{"compound": "CuRuTaMg", "space_group": "#131", "method": "PET-OMAD-S (machine-learned potential)", "mean atomic volume [Å³/atom]": 14.8}
{"compound": "SnGe2", "space_group": "C2221", "method": "SevenNet-0 (machine-learned potential)", "mean atomic volume [Å³/atom]": 24.1}
{"compound": "WVS3Se", "space_group": "#156", "system": "pressurized to 8 GPa", "method": "r²SCAN+D3(BJ)", "mean atomic volume [Å³/atom]": 16.3}
{"compound": "ZnPtO3", "space_group": "Cmmm", "method": "GGA-PBEsol", "mean atomic volume [Å³/atom]": 11.1}
{"compound": "AgCO3", "space_group": "#167", "system": "(0001) biaxial strain, ε = +3%", "method": "GGA-PBEsol", "mean atomic volume [Å³/atom]": 11.4}
{"compound": "Zr2SnSSe5", "space_group": "Cm", "system": "-0.8% biaxial strain in the (001) plane", "method": "BEEF-vdW", "mean atomic volume [Å³/atom]": 28.1}
{"compound": "α-MoO3", "space_group": "Pnma", "system": "+1.6% biaxial strain in the (100) plane", "method": "r²SCAN+rVV10", "mean atomic volume [Å³/atom]": 12.4, "experimental value": "unstrained MoO3 (Pnma): volume = 12.68 Å³/atom (293 K, diffraction)"}
{"compound": "Cu4Sc4Se7S", "space_group": "Imm2", "method": "r²SCAN", "mean atomic volume [Å³/atom]": 23.8}
{"compound": "TiNiO3", "space_group": "#155", "system": "R32 ordered phase, 75% dissimilar pairs", "method": "rigid-ion Morse (force field)", "mean atomic volume [Å³/atom]": 10.3, "experimental value": "TiNiO3 (R-3): volume = 10.11 Å³/atom (diffraction)"}
{"compound": "WTa3S6", "space_group": "#146", "method": "GGA-PBEsol", "mean atomic volume [Å³/atom]": 17.1}
{"compound": "C4H12Si", "space_group": "Pnma", "system": "at 6 GPa", "method": "rVV10", "mean atomic volume [Å³/atom]": 6.9}
{"compound": "ZrSe2", "space_group": "R3m", "method": "HSE06+D3(BJ)", "mean atomic volume [Å³/atom]": 23.8}